CsCl-type CsBr, (110)-oriented surface, film 9.0 angstroms in thickness | PBE | calculated band gap: 3.88 eV; vs measured: bulk CsBr (Pm-3m): band gap = 7.3 eV
ZB GaAs, (110)-oriented surface, film 10.0 angstroms in thickness | LDA | E_vac − E_CBM: 4.31 eV; vs measured: electron affinity = 4.07 eV (single crystal, (110) face, photoelectric threshold minus gap)
Ag4BrI3 [P3m1] | PBEsol | length of lattice vector a: 4.518 Å | lattice parameter c: 14.65 Å
tetragonal VLaO4 | r2SCAN | length of lattice vector a: 7.462 Å | lattice parameter c: 6.550 Å | density: 4.623 g/cc | average nearest-neighbor distance: 1.841 Å | separation of the closest pair of atoms: 1.716 Å; vs measured: a = 7.457, c = 6.548 Å (powder)
SnGeSb4Te8 [P2/m] | rev-vdW-DF2 | length of lattice vector a: 7.529 Å | lattice parameter b: 4.331 Å | lattice parameter c: 14.00 Å | density: 6.282 g/cc | average nearest-neighbor distance: 3.031 Å | cell angle beta (conventional cell): 100.3 deg
BiCdCaF [P4/nmm], Sn(Bi), substituted fraction x = 1/8 | r2SCAN | substitution energy: 0.20 eV
Bi2O2Se [I4/mmm], (101)-oriented surface, film 3.7 angstroms in thickness | r2SCAN+rVV10 (remark: doubtful: it includes the strain energy of another functional's geometry) | surface energy: 0.55 J m-2
tetragonal rutile SnO2, (100)-oriented surface, film 7.2 angstroms in thickness | PBE+D3(BJ) | E_vac − E_CBM: 6.73 eV; vs measured: SnO2 (P42/mnm): electron affinity = 4.9 eV
AlScN2 [P4/mmm], (110)-oriented surface, film 8.6 angstroms in thickness | r2SCAN (remark: doubtful: it includes the strain energy of another functional's geometry) | surface energy: 1.08 J m-2
trigonal Te [P3_221], (0001)-oriented surface, film 15.9 angstroms in thickness | PBE | average nearest-neighbor distance: 2.858 Å | extent of the slab's atomic coordinates along the surface normal: 12.95 Å | separation of the closest pair of atoms: 2.763 Å
baddeleyite-type HfO2, (010)-oriented surface, film 7.7 angstroms in thickness | PBE | E_vac − E_VBM: 3.73 eV
SiGeO4 [Cmmm], (100)-oriented surface, film 12.3 angstroms in thickness | PBE0@PBE | calculated band gap: 5.07 eV
Hg2Cd2SeTe3 [R3m], (11-20)-oriented surface, film 4.6 angstroms in thickness | PET-OMAD-S (machine-learned potential) | surface energy: 0.18 J m-2
ZnMnO2 [P-6m2], (11-20)-oriented surface, film 3.6 angstroms in thickness | rigid-ion Morse (force field) (remark: not the ground state) | surface energy: 0.98 J m-2
Co2Nb [Fd-3m], neutral V(Nb), 24-site supercell | RPBE | N(E) within ~0.4 eV of E_F: 1.424 states/eV per atom | spin polarisation near the Fermi level: -4.17 % | net magnetic moment of the simulation cell (spin only): 1.615 μ_B | maximum site-projected spin moment: 0.186 μ_B
B20 NiSi [P213], (001) surface, 9.0 Å film | PBEsol (remark: doubtful: it includes the strain energy of another functional's geometry) | surface energy: 1.34 J m-2
TiZrN2 [P-6m2], (11-20)-oriented surface, film 9.1 angstroms in thickness | PBEsol | surface energy: 2.78 J m-2
Al2PAs [P3m1], (11-20) surface, 9.9 Å film | PBEsol | E_vac − E_VBM: 5.59 eV
CrKAs2S7 [C2] | PBEsol0 | net magnetization: 0.27 Bohr magnetons per atom
TlNiFeTeS [C222_1] | LDA (remark: not the ground state; doubtful: it includes the strain energy of another functional's geometry) | E_f: -0.22 eV/atom
MoSeTe [P6_3mc], free-standing 2D crystal, 1L | HSE06 (remark: doubtful) | E_vac − E_CBM: 3.26 eV
CSi7 [R3m], (11-20)-oriented surface, film 3.7 angstroms in thickness | PBEsol | E_vac − E_CBM: 4.52 eV
MgSiN2 [P3m1], neutral V(Mg), 36-atom supercell, elemental reference states | SevenNet-0 (machine-learned potential) | energy of formation: 5.17 eV
Al6MoTi [C2/m], (010)-oriented surface, film 5.7 angstroms in thickness | PBE | calculated band gap: 0.00 eV
GeC [P-6m2], sheet, 2 layers | rev-vdW-DF2 (remark: doubtful) | E_vac − E_CBM: 3.13 eV
Pt3S2Se4 [C2/m], neutral Se(S), 27-site supercell | rev-vdW-DF2 | N(E) within ~0.4 eV of E_F: 0.249 states/eV per atom
Sb2SSeI2 [Pmc21], sheet, 1 layer | PBE+D3(BJ) | E_vac − E_VBM: 6.04 eV
LiCNS [P6_3mc], O(N), dopant: O, 12.5% | PBEsol | length of lattice vector a: 4.152 Å | lattice parameter c: 10.79 Å | mean distance between the dopant and the closest atom: 1.210 Å | ΔV/V (per-atom volumes): -0.717 %
CoIrGe2 [P2_1] | PBEsol | E_f: -0.24 eV/atom
BP [R-3m], (11-20)-oriented surface, film 9.7 angstroms in thickness | r2SCAN+D3(BJ)-ATM | surface energy: 2.29 J m-2
Sb2Te3 [R-3m], free-standing 2D crystal, N = 2 layers | WC | E_vac − E_CBM: 4.34 eV
Ca2BaAs2 [Cmc2_1], (100)-oriented surface, film 6.9 angstroms in thickness | PBEsol | average nearest-neighbor distance: 2.935 Å | extent of the slab's atomic coordinates along the surface normal: 5.539 Å | separation of the closest pair of atoms: 2.760 Å